{"compound": "Na4BrCl3", "space_group": "Pm-3m", "method": "rSCAN", "CBM effective mass [m₀]": 0.38}
{"compound": "CdMgGe2O6", "space_group": "R3", "method": "SCAN", "CBM effective mass [m₀]": 0.27}
{"compound": "rock-salt PbSe", "space_group": "Fm-3m", "system": "+1.5% biaxial strain in the (001) plane", "experiment": "unstrained PbSe (Fm-3m): electron mass = 0.07 m_e (300 K)", "method": "DFT (r2SCAN)", "CBM effective mass [m₀]": 0.15}
{"compound": "zinc-blende gallium monophosphide", "experiment": "electron mass = 0.25 m_e (n-type, cyclotron mass, B along [100], pulsed-field cyclotron resonance)", "method": "LAK", "CBM effective mass [m₀]": 0.32}
{"compound": "rock-salt strontium monoselenide", "space_group": "Fm-3m", "method": "DFT (LDA)", "CBM effective mass [m₀]": 0.35}
{"compound": "Cs2NaYBr6", "space_group": "Fm-3m", "system": "on the lattice of Cs2NaYCl6", "method": "DFT-PBE", "CBM effective mass [m₀]": 0.89}
{"compound": "CuKTe", "space_group": "P4/nmm", "method": "DFT-PBEsol", "CBM effective mass [m₀]": 0.32}
{"compound": "GeSiC2", "space_group": "P-6m2", "method": "DFT (LDA)", "CBM effective mass [m₀]": 0.36}
{"compound": "beta-carborundum", "system": "+2% strain applied along the [110] axis", "experiment": "unstrained SiC (cubic, F-43m): electron mass = 0.345 m_e (average mass at X valley)", "method": "GFN1-xTB (tight binding)", "CBM effective mass [m₀]": 0.44}
{"compound": "zinc silicon nitride (ZnSiN2)", "space_group": "P3m1", "system": "(10-10)-plane biaxial strain: +2%", "method": "DFT-PBEsol", "CBM effective mass [m₀]": 0.22}
{"compound": "ScAlN2", "space_group": "R3m", "method": "DFT-PBEsol", "remark": "doubtful", "CBM effective mass [m₀]": 1.76}
{"compound": "AlInP2", "space_group": "P3m1", "system": "(0001)-plane biaxial strain: -1.5%", "method": "SCAN", "CBM effective mass [m₀]": 0.36}
{"compound": "magnesium aluminium oxide spinel", "space_group": "Fd-3m", "system": "(001)-plane biaxial strain: -3%", "method": "TPSS", "CBM effective mass [m₀]": 0.37}
{"compound": "zinc-blende ZnSe", "space_group": "F-43m", "system": "-1% strain applied along the [001] axis", "experiment": "unstrained ZnSe (zincblende, F-43m): electron mass = 0.17 m_e (300 K, density-of-states)", "method": "DFT (LDA)", "CBM effective mass [m₀]": 0.08}
{"compound": "zinc-blende SiGe", "system": "+1% (001) biaxial strain, out-of-plane dimension fixed", "method": "DFT-PBE", "CBM effective mass [m₀]": 0.28}
{"compound": "LiPN2", "space_group": "I-42d", "method": "AM05", "CBM effective mass [m₀]": 0.45}
{"compound": "rock-salt calcium monotelluride", "space_group": "Fm-3m", "system": "at a pressure of 1 GPa", "method": "DFT (LDA)", "CBM effective mass [m₀]": 0.29}
{"compound": "AlInMgO4", "space_group": "R3m", "method": "DFT-PBEsol", "CBM effective mass [m₀]": 0.30}
{"compound": "AlSc3N4", "space_group": "I4/mmm", "system": "(001)-plane biaxial strain: +1%", "method": "DFT-PBE", "CBM effective mass [m₀]": 0.24}
{"compound": "SnSi3C4", "space_group": "P-43m", "method": "DFT-PBEsol", "CBM effective mass [m₀]": 0.60}
{"compound": "Bi2Mg2Ca", "space_group": "P-3m1", "system": "at a pressure of 1 GPa", "method": "DFT-PBEsol", "remark": "doubtful", "CBM effective mass [m₀]": 0.05}
{"compound": "defect chalcopyrite cadmium gallium sulfide", "space_group": "I-4", "experiment": "electron mass = 0.19 m_e (single crystal, in the basal plane, 10 K, analysis of measured exciton spectra)", "method": "DFT (LDA)", "CBM effective mass [m₀]": 0.21}
{"compound": "BAlN2", "space_group": "R-3m", "method": "DFT-PBEsol", "CBM effective mass [m₀]": 0.44}
{"compound": "NiZrGe half-Heusler", "method": "MS2", "CBM effective mass [m₀]": 0.66}